MgPbI4 in P2/m, monoclinic
functional: HSE06+D3
total magnetic moment per atom: 0.00 μB/atom

Ru4Co25 in I-43m, cubic, Cu as a dilute alloying solute
functional: r2SCAN meta-GGA
solution energy of Cu: 0.32 eV
Cu dissolution enthalpy under solute-saturated conditions: 0.32 eV
V(cell with one Cu solute) − V(pristine cell): 0.9 Å3
excess of the dissolution enthalpy at saturation over its element-referenced value: 0.00 eV

Ba7CuRu16O48 in Cm
functional: r2SCAN meta-GGA
ρ_calc: 5.28 g cm⁻³
decomposition energy ΔEd (compound minus competing phases): 27 meV per atom
cohesive energy per atom: 5.10 eV/atom

HgAg2SiO4 in Pmn21, orthorhombic
functional: a fit to the RPA's screening (on r2SCAN's bands)
reciprocal screening length: 1.36 Å⁻¹

Ba(C3H2O3N3)2·2H2O in P-1
functional: r2SCAN+rVV10
energy of the self-trapped hole level above the valence band maximum: 2.05 eV
hole self-trapping energy: 0.906 eV

L21 InAu2Th
functional: DFT (PBEsol)
volume: 22.1 Å3/atom
experimental value: volume 22.09 Å³/atom (diffraction)

AsS in Pbcn, orthorhombic
functional: HSE06 hybrid DFT
computed direct band gap: 1.25 eV

Cr7LaBa8F40 in P1, triclinic
functional: r2SCAN+U
volume: 14.4 Å3/atom